compound & symmetry & system & theory & remark & result & experimental value \\
\hline
Sc5GeTe4 & I4/m & - & r2SCAN meta-GGA & - & bulk modulus 65 GPa & - \\
As7 Bi24 Pt1 S48 & P1, No. 1 & - & r2SCAN+rVV10 & the magnetic order is undecided & largest atomic moment 0.34 μB; magnetisation 0.01 T; lead of parallel spins over the best other order -1 meV per magnetic atom & - \\
Cu6 Ga6 Pu1 & Immm, No. 71 & - & r2SCAN meta-GGA & - & net magnetic moment 0.00 μB/atom & - \\
Cu1 Ga5 Se8 & C2, No. 5 & - & r2SCAN meta-GGA & - & electronic permittivity by r2SCAN 7.78 & Cu1 Ga5 Se8 (tetragonal ordered vacancy compound, I-42m): electronic permittivity = 7 (300 K, spectroscopic ellipsometry) \\
ordered In0.75Al0.25P & P-43m, No. 215 & Zn substituting for In & a hydrogen-like model (on r2SCAN's band mass) & a hydrogen-like estimate & defect's deepest level, from the nearer band edge 0.08 eV; defect's acceptor level, above the valence-band top 0.08 eV & - \\
Ag24CoP24S23 & P1 & - & r2SCAN meta-GGA & - & density 4.61 g/cm³; energy above competing phases 87 meV/atom; cohesive energy 3.22 eV/atom & - \\
Ba4 N4 Zr1 & P-1, No. 2 & - & the study of doping limits (r2SCAN, against HSE06's band edges) & - & n-type doping limit below the conduction-band bottom 0.17 eV; p-type doping limit above the valence-band top 0.73 eV; higher doping limit 0.73 eV & - \\
La2Bi & I4/mmm & (001) surface & r2SCAN meta-GGA & - & work function 2.33 eV & - \\
geikielite (magnesium metatitanate) & R-3, No. 148 & Rh substituting for Ti & the study of a defect (r2SCAN, against HSE06's band edges) & - & defect's formation energy in mid-gap, under the growth that favours it 0.60 eV & - \\
Ag2 Si1 Te3 & Imm2, No. 44 & - & r2SCAN+rVV10 & - & formation energy -0.04 eV/atom & - \\
B1 Ba3 O3 P1 & P63/mmc, No. 194 & - & r2SCAN meta-GGA & - & formation energy -2.50 eV/atom & - \\
Al1 O6 Y3 & Cmc21, No. 36 & - & an optimally tuned hybrid with spin-orbit coupling & - & calculated band gap 7.00 eV & - \\